Simulation summary

With DFT-r2SCAN, we obtain for Ti3NbC2 [R-3m] a density of states within about 0.4 eV of the Fermi level of 0.670 states/eV per atom. With WC, we obtain for ordered Ba0.5Sr0.5InN [Imma] a density of states within about 0.4 eV of the Fermi level of 0.221 states/eV per atom. Experimentally, MnRu2Sn (Fm-3m) has an ordered moment of 3.4 μB (for Mn, 15 K, neutron powder diffraction). With N12, we obtain for MnRu2Sn [R-3m] a density of states within about 0.4 eV of the Fermi level of 0.666 states/eV per atom and a largest spin moment on one atom of 3.059 μB. Calculations on CoNiP [P4/nmm] with r2SCAN+rVV10 (remark: doubtful: the average over energy may be far from the value at the Fermi level itself, and can even change the other way) yield a density of states within about 0.4 eV of the Fermi level of 0.325 states/eV per atom. With DFT-PBEsol, we obtain for Nb2Mn [I4/mcm] a density of states within about 0.4 eV of the Fermi level of 1.289 states/eV per atom, a spin polarisation near the Fermi level of -0.44 % and a largest spin moment on one atom of 0.553 μB. With optB88-vdW, we obtain for CaAgAuIn [F-43m] a density of states within about 0.4 eV of the Fermi level of 0.397 states/eV per atom. Calculations on LaLuScMg3 [I4/mmm] with DFT-HSE06 yield a density of states within about 0.4 eV of the Fermi level of 0.850 states/eV per atom. With AM05, we obtain for V3CoIr2 [C2/m] a density of states within about 0.4 eV of the Fermi level of 1.133 states/eV per atom. With rVV10, we obtain for TaWMo2S8 [P3m1] ((0001) biaxial strain, ε = +1%) a density of states within about 0.4 eV of the Fermi level of 0.193 states/eV per atom, an energy relative to the unstrained cell of 2.902 meV/atom and a mean in-plane stress, positive in tension of 2.475 GPa. Calculations on Ti2ZnN [C2/m] with WC yield a density of states within about 0.4 eV of the Fermi level of 0.605 states/eV per atom. Calculations on LaYBi2 [C2/m] with DFT-PBEsol yield a density of states within about 0.4 eV of the Fermi level of 0.190 states/eV per atom. Calculations on TiNiPd2 [P4/mmm] with vdW-DF2 yield a density of states within about 0.4 eV of the Fermi level of 1.134 states/eV per atom and an energy of mixing from TiNi3 and TiPd3 in the Pm-3m structure of 34.99 meV/atom. Calculations on TiW2MoSi8 [Cmmm] with optB86b-vdW yield a density of states within about 0.4 eV of the Fermi level of 0.253 states/eV per atom. Calculations on In5GaP2Bi4 [C2] (on the lattice of In5GaAs2Bi4) with rVV10 yield a density of states within about 0.4 eV of the Fermi level of 0.142 states/eV per atom. With DFT-r2SCAN, we obtain for Ta2Au [Fmmm] a density of states within about 0.4 eV of the Fermi level of 0.621 states/eV per atom. Calculations on NbMoS4 [Pm] with GFN1-xTB (tight binding) yield a density of states within about 0.4 eV of the Fermi level of 0.642 states/eV per atom and a highest zone-centre vibration of the computed cell of 378.1 cm⁻¹. Calculations on Ba2Ni2Pt [P-3m1] with DFT-r2SCAN yield a density of states within about 0.4 eV of the Fermi level of 0.797 states/eV per atom, a highest zone-centre vibration of the computed cell of 197.8 cm⁻¹ and an energy of mixing from Ba2Ni3 and Ba2Pt3 in the P-3m1 structure of -83.51 meV/atom. Calculations on BaNbP2O8 [C2/m] with HISS (remark: doubtful: a missing or small moment may come from starting with too little spin, or none) yield a density of states within about 0.4 eV of the Fermi level of 0.178 states/eV per atom. Calculations on PtAu2 [P-3m1] with r2SCAN+SOC yield a density of states within about 0.4 eV of the Fermi level of 0.408 states/eV per atom. With DFT-r2SCAN, we obtain for Ba3Hf2TiP6 [C2/m] a density of states within about 0.4 eV of the Fermi level of 0.193 states/eV per atom, a highest zone-centre vibration of the computed cell of 322.5 cm⁻¹ and an energy of mixing from BaTiP2 and BaHfP2 in the R-3m structure of 7.771 meV/atom. Calculations on half-Heusler ZrRuSb with LDA (VWN) yield a density of states within about 0.4 eV of the Fermi level of 1.111 states/eV per atom. Calculations on In7SnPb [P312] with OFR2 yield a density of states within about 0.4 eV of the Fermi level of 0.450 states/eV per atom and an energy of mixing from In7Sn2 and In7Pb2 in the P-31m structure of 2.097 meV/atom. With DFT-r2SCAN, we obtain for Ta3VPt4 [I4/mmm] a density of states within about 0.4 eV of the Fermi level of 0.608 states/eV per atom, a highest zone-centre vibration of the computed cell of 230.2 cm⁻¹ and an energy of mixing from VPt and TaPt in the P4/mmm structure of 5.926 meV/atom. With DFT (LDA), we obtain for ZrW2AlC2 [P63/mmc] (cell parameters taken from ZrTa2AlC2) a density of states within about 0.4 eV of the Fermi level of 0.513 states/eV per atom. With DFT-PBEsol, we obtain for ordered Zr0.5Ti0.5N [P-6] a density of states within about 0.4 eV of the Fermi level of 0.585 states/eV per atom. Calculations on ordered Hf0.5Zr1.5ZnIn [I4mm] with r2SCAN+rVV10 yield a density of states within about 0.4 eV of the Fermi level of 0.758 states/eV per atom and an energy of mixing from Zr2ZnIn and Hf2ZnIn in the P4/mmm structure of -1.373 meV/atom. Calculations on Sr2PdPtGe6 [Amm2] with DFT-r2SCAN yield a density of states within about 0.4 eV of the Fermi level of 0.320 states/eV per atom, a shear modulus (Hill average) of 35.29 GPa, a Young's modulus (Hill average) of 92.83 GPa, a highest zone-centre vibration of the computed cell of 233.6 cm⁻¹, an energy of mixing from SrPdGe3 and SrPtGe3 in the I4mm structure of 1.443 meV/atom and a Poisson's ratio (Hill average) of 0.315. Calculations on Gd3GaO [Pm-3m] with DFT-PBEsol (remark: not the ground state) yield a density of states within about 0.4 eV of the Fermi level of 1.476 states/eV per atom, a spin polarisation near the Fermi level of -63.92 % and a largest spin moment on one atom of 6.870 μB. With DFT-r2SCAN, we obtain for Ni3PdSi8 [Pm-3m] a density of states within about 0.4 eV of the Fermi level of 0.261 states/eV per atom and an energy of mixing from NiSi2 and PdSi2 in the Fm-3m structure of 17.46 meV/atom. With DFT (LDA), we obtain for HgB2Si8N8 [P-3m1] a density of states within about 0.4 eV of the Fermi level of 0.458 states/eV per atom. With HISS, we obtain for Ba6AlGaO10 [I-42m] a density of states within about 0.4 eV of the Fermi level of 0.596 states/eV per atom. Calculations on HfZr2C2 [C2/m] with HSE12s yield a density of states within about 0.4 eV of the Fermi level of 0.358 states/eV per atom.